First-principles data

| Crystal | Space group | Case | Functional | Remark | Result | experimental value |
|---|---|---|---|---|---|---|
| ordered Sn<sub>0.125</sub>Ge<sub>0.25</sub>Si<sub>0.625</sub> | P3m1, #156 | Ga<sub>Ge</sub> defect (next to 1 Ge and 3 Si), 1 out of 8 | PET-OMat-S (machine-learned potential) | - | substitutional energy 0.04 eV | - |
| Co<sub>3</sub>Rh<sub>3</sub>Ru<sub>2</sub> | P3m1, #156 | - | PET-OMat-S (machine-learned potential) | - | Voigt–Reuss–Hill shear modulus 117.8 GPa; E<sub>Hill</sub> 292.6 GPa; single-crystal elastic constant C11 368.8 GPa; single-crystal elastic constant C12 116.2 GPa; single-crystal elastic constant C13 85.97 GPa; single-crystal elastic constant C33 381.7 GPa | - |
| RuSeTe | Pmn2<sub>1</sub>, #31 | - | PET-OMAD-S (machine-learned potential) | - | cell volume per atom 20.3 Å³ per atom | - |
| Co | Fm-3m | - | optB88-vdW | - | calculated E<sub>g</sub> 0.00 eV | band gap = 0 eV (A1, metallic, no gap) |
| ordered HfGe<sub>0.5</sub>Si<sub>0.5</sub>O<sub>4</sub> | C2, #5 | - | PBEsol | - | calculated maximum bandgap in the neighbourhood of the Fermi energy 4.376 eV; calculated energy gap between occupied and unoccupied states 4.376 eV | - |
| ordered W<sub>0.75</sub>Mo<sub>0.25</sub>S<sub>2</sub> | P-6m2, #187 | - | PBE | - | calculated maximum bandgap in the neighbourhood of the Fermi energy 0.839 eV; calculated energy gap between occupied and unoccupied states 0.839 eV | W0.75Mo0.25S2 (alloy, P63/mmc): band gap = 2.27 eV (1 layer, 300 K, scanning tunnelling spectroscopy) |
| SnSi4C5 | R3m | - | HSE06@PBE | - | calculated maximum bandgap in the neighbourhood of the Fermi energy 1.908 eV; calculated energy gap between occupied and unoccupied states 1.908 eV | - |
| NiLaSi | I4<sub>1</sub>md, #109 | (100) surface plane, 8.4 Å thick | PBE | - | work function Φ 3.24 eV | - |
| FeCo | Cmmm, #65 | (100) surface plane, 8.3 Å thick | r2SCAN | - | net spin moment 2.37 μB per atom | - |
| CuPt-ordered In<sub>0.5</sub>Ga<sub>0.5</sub>P | R3m, #160 | neutral P<sub>In</sub> defect, 28-atom host supercell | PBE0@PBE | doubtful | calculated maximum bandgap in the neighbourhood of the Fermi energy 1.277 eV | undoped In0.5Ga0.5P (CuPt-ordered, R3m): band gap = 1.85 eV (298 K, ordered alloy, smallest gap observed) |
| InHg<sub>2</sub> | I4/mmm, #139 | (100) surface plane, 3.7 Å thick | PBE+D3 | - | electronic DOS in a window of about ±0.2 eV centered on the Fermi energy 0.650 states/eV per atom | - |
| theta-aluminium oxide | - | (100) surface plane, 5.8 Å thick | r2SCAN | - | electron affinity (EA) 2.13 eV | Al2O3 (phase not stated): electron affinity = 1 eV |